Simulation summary

According to GGA-PBE, orthorhombic SrCaTi<sub>2</sub>O<sub>6</sub> (Cmmm) (-1% isotropic strain within the (001) plane) has a calculated smallest direct gap of 2.128 eV. According to GGA-PBEsol, trigonal Ta<sub>3</sub>Nb<sub>3</sub>V<sub>2</sub>N<sub>8</sub> (P3m1) has a density of states within about 0.4 eV of the Fermi level of 0.135 states/eV per atom. At the GGA-PBEsol level, BaZr3 (Fm-3m) (remark: doubtful) shows a density of states within about 0.2 eV of the Fermi level of 1.494 states/eV per atom and a mean Fermi velocity of 2.341 10⁵ m/s. At the PBE+D3 level, hexagonal AuCl (P6<sub>3</sub>mc) shows a volume of 23 Å³ per atom. At the GGA-PBE level, tetragonal HfTiZr<sub>2</sub>O<sub>8</sub> (I-42m) (-1.5% isotropic strain within the (110) plane) shows a static dielectric constant of 41. According to MACE-MPA-0 (machine-learned potential), orthorhombic Mg<sub>2</sub>AgBiO<sub>4</sub> (Pmc2<sub>1</sub>) has a shear modulus (Hill average) of 22.43 GPa, a Young's modulus (Hill average) of 61.88 GPa, a Poisson's ratio (Hill average) of 0.379, a longitudinal speed of sound in a polycrystal of 4.261 km/s, a transverse speed of sound in a polycrystal of 1.880 km/s and an elastic Debye temperature of 261.9 K. At the LDA level, Ta3Nb2Ru5 (P4/mmm) (-3% biaxial strain in the (110) plane, other dimensions held) shows a density of states within about 0.2 eV of the Fermi level of 0.994 states/eV per atom. At the LDA level, trigonal ZrPCl (P3m1) (-1.2% isotropic strain within the (0001) plane) shows an energy relative to the unstrained cell of 2.685 meV/atom and a mean in-plane stress, positive in tension of -1.662 GPa. At the PBE+D3(BJ) level, trigonal SnPtS<sub>2</sub>Se<sub>2</sub> (P3m1) shows a shear modulus (Hill average) of 25.19 GPa, a Young's modulus (Hill average) of 63.05 GPa, an elastic constant C11 of 139.9 GPa, an elastic constant C12 of 44.39 GPa, an elastic constant C13 of 20.17 GPa and an elastic constant C33 of 32.78 GPa. According to LDA, monoclinic Sc<sub>2</sub>GeSnO<sub>7</sub> (Cm) (remark: doubtful) has a hole mass (harmonic mean over directions) of 3.973 m_e. At the r²SCAN level, orthorhombic tridymite (SiO<sub>2</sub>) (C222<sub>1</sub>) (+1% axial strain along [100] at fixed cross-section) (remark: doubtful) shows a hole mass (harmonic mean over directions) of 2.313 m_e. At the GGA-PBE level, tetragonal TiNbCu<sub>4</sub>Al<sub>2</sub> (P4/mmm) shows a formation energy of -0.2 eV per atom. According to GFN1-xTB (tight binding), tetragonal InGa<sub>2</sub>N<sub>3</sub> (I-4m2) (under uniaxial strain of -1% in the [001] direction) has an energy relative to the unstrained cell of 0.350 meV/atom and a uniaxial stress, positive in tension of -0.785 GPa. At the r2SCAN+D3(BJ) level, cubic Sm<sub>2</sub>Hf<sub>2</sub>O<sub>7</sub> (Fd-3m) shows a magnetic moment of 0.9 μB per atom. According to r²SCAN, rhombohedral ScInN<sub>2</sub> (R-3m) (+3% isotropic strain within the (11-20) plane) has a volume of 13 Å³ per atom. According to GGA-PBE, tetragonal SiGe<sub>5</sub>N<sub>8</sub> (I-4) (+2% isotropic strain within the (001) plane) has an electron effective mass of 0.23 electron masses. According to PET-OMat-S (machine-learned potential), Ti2IrNiSi4 (Pm) has a bulk modulus of 156 GPa. At the MACE-MPA-0 (machine-learned potential) level, MgNb2O6 (P-421m) shows a volume of 12 Å³ per atom. In experiments on MgNb2O6 (Pbcn), the volume is 11.31 Å³/atom (diffraction). At the GGA-PBEsol level, cubic Fe<sub>3</sub>AlGe (Pm-3m) shows a spin polarisation near the Fermi level of -66.44 % and a largest spin moment on one atom of 1.996 μB. According to PET-OMat-S (machine-learned potential), tetragonal PtPdSi<sub>2</sub> (P4/mmm) has a shear modulus (Hill average) of 6.71 GPa, a Young's modulus (Hill average) of 19.88 GPa, a Poisson's ratio (Hill average) of 0.481, a longitudinal speed of sound in a polycrystal of 4.189 km/s, a transverse speed of sound in a polycrystal of 0.807 km/s and an elastic Debye temperature of 112.9 K. According to GW (G0W0 from PBEsol), tetragonal NiSi<sub>3</sub>P<sub>4</sub> (I-42m) (pressure: 4 GPa) has a calculated smallest direct gap of 0.806 eV. According to MACE-MPA-0 (machine-learned potential), monoclinic Pt<sub>5</sub>CoSi<sub>2</sub>Ge (Pm) has a bulk modulus of 188 GPa. According to Stillinger-Weber (force field), monoclinic Cd<sub>2</sub>SSe (Cm) has an energy relative to the Cm order with 44% unlike pairs of 0.696 meV/atom. According to r2SCAN+rVV10, an ultrathin sheet of SnO<sub>2</sub> has an ionization energy of 8.8 eV. At the HSE06@PBE level, an ultrathin sheet of W<sub>2</sub>MoS<sub>4</sub>Se<sub>2</sub> (+4% equibiaxial in-plane strain) (remark: doubtful) shows an electron affinity of 4.3 eV. According to GGA-PBEsol, B2 NiAl (Pm-3m) has a lattice constant a of 2.863 Å, a density of 6.061 g/cm³ and a mean distance to the nearest neighbour of 2.480 Å. As measured, it has a = 2.88 Å (CsCl type, 298 K) and a density of 5.86 g/cm³. At the r²SCAN level, TaPtAl2 (I4/mmm) shows a density of states within about 0.2 eV of the Fermi level of 0.553 states/eV per atom and a mean Fermi velocity of 3.728 10⁵ m/s. According to PET-MAD-S 1.6 (machine-learned potential), rock-salt GaAs (Fm-3m) has a formation energy of 0.0 eV per atom. In the lab, GaAs (F-43m) shows a formation enthalpy of -17 kcal/mol (298 K). According to PBE+D3(BJ), trigonal Ga<sub>2</sub>SeS (P3m1) (-3% isotropic strain within the (0001) plane) (remark: doubtful) has an electron effective mass of 0.61 electron masses. At the GGA-PBE level, monoclinic FeNi<sub>2</sub>ZnAl<sub>2</sub> (Pm) shows a volume of 12 Å³ per atom. At the GGA-PBE level, monoclinic GaScN<sub>2</sub> (C2/m) shows a density of 5.511 g/cm³, a mean distance to the nearest neighbour of 2.155 Å, a lattice constant a of 10.33 Å, a lattice constant b of 3.120 Å, a lattice constant c of 5.400 Å and a β of the conventional cell of 98.90 °. At the GGA-PBE level, CaB2SnO6 (R-3) shows an electron effective mass of 0.70 electron masses.